Calculated properties

C40 TaSi2 (P6422)
functional: r2SCAN-L
heat of formation: -0.34 eV per atom
experiment: formation enthalpy = -119.3 kJ/mol (hexagonal)

Cu1 Gd2 O4 (#139)
functional: HSE
calculated bandgap energy: 2.48 eV
experiment: band gap = 1.41 eV (powder, diffuse reflectance)